[HSE06] Rh2Pt7 [Fmmm]: cell volume per atom = 15 Å³/atom
[QSGW] Al2Hf2O7 [C2/m]: computed smallest valence-to-conduction band gap at the same k-point = 6.635 eV
[revTPSS] rhombohedral Ti₃N₂ [R-3c], cell parameters taken from Zr₃N₂: density of states within about 0.2 eV of the Fermi energy = 0.613 states/eV per atom
[PET-OMat-S (machine-learned potential)] monoclinic ordered Cu₂Zn₀.₅Cd₀.₅SnS₄ [C2], -2% isotropic strain within the (001) plane: E_strain = 6.044 meV/atom, mean biaxial stress (tension positive) = -2.277 GPa
[r2SCAN+SOC] orthorhombic PdV₂Ta₆ [Immm], [010] axis strained uniaxially by +1.5%: density of states within about 0.2 eV of the Fermi energy = 0.887 states/eV per atom
[HSE06] trigonal Al₂TeO₆ [P-31m]: ΔHf = -2.2 eV/atom
[r2SCAN] trigonal In₂Ni₃ [P-3m1]: C33 = 196.2 GPa, C44 = 46.58 GPa, Hill-averaged Poisson ratio = 0.414, longitudinal sound speed in the polycrystalline material = 4.276 km/s, transverse wave speed cT in a polycrystalline solid = 1.638 km/s, θD from elastic constants = 221.9 K
[HSE06+D3(BJ)] tetragonal I [I4/mmm], external pressure of 4 GPa: cell volume per atom = 30 Å³/atom; vs expt.: I (Cmce) at ambient pressure: volume = 42.63 Å³/atom (diffraction)